crystal, space group, system, functional, remark, result, measured
Mg2Cd2Zn3O7, #160, under biaxial strain of -2.4% in the (0001) plane, GGA-PBE, -, unit-cell parameter a 3.268 Å; length of lattice vector c 59.70 Å; ρ 5.247 g cm⁻³; mean NN distance 2.006 Å; shortest bond length from Zn to its first coordination sphere 1.958 Å; largest Zn–ligand distance in the first coordination shell 2.019 Å, -
La2Ag3Pd3Al4, #38, -, vdW-DF-C09, -, computed VBM–CBM gap 0.00 eV, -
chalcopyrite MgSiP2, -, under biaxial strain of +3% in the (001) plane, PET-OMAD-S (machine-learned potential), -, average volume per atom 20.8 Å³ per atom, unstrained MgSiP2 (I-42d): volume 20.65 Å³/atom (diffraction)
Fe5NiO8, #166, under biaxial strain of -1.5% in the (10-10) plane, GGA-PBE, not the ground state; doubtful, magnetic moment 0.71 μB per atom, -